Calculated properties

La2FeCoSi2 (P-4m2) by PET-OMat-S (machine-learned potential) → C44 32.87 GPa
3R-GaSe, ε_biax = -1.5% in the (0001) plane by PET-OMat-S+D3(BJ) (machine-learned potential) → volume 24 Å³/atom; vs observed: unstrained GaSe (P63/mmc): volume = 24.24 Å³/atom (diffraction)
In2AlAs2Sb (I-4m2) by r2SCAN → volume 28 Å³/atom
LiBiO3 (R-3c) by MACE-MPA-0 (machine-learned potential) → modulus of rigidity (Hill average) 50.52 GPa, Young's modulus (Voigt–Reuss–Hill average) 130.6 GPa, C11 180.1 GPa, C12 76.57 GPa, C13 70.43 GPa, C33 153.0 GPa
CsLiCrO4 (F-43m) by PBE (remark: doubtful) → reciprocal of the direction-averaged inverse hole effective mass 2.976 mₑ
Li2SbNbO6 (P4/m) by HSE06@PBE → calculated lowest direct bandgap 4.177 eV
NiVAsO6 (Cc) by SevenNet-l3i5 (machine-learned potential) → volume 14 Å³/atom
Ru3Co2Ni (P-3m1) by optB86b-vdW → DOS near EF (about ±0.2 eV) 1.346 states/eV per atom, spin polarisation near the Fermi level -3.67 %, largest on-site spin moment 0.890 Bohr magnetons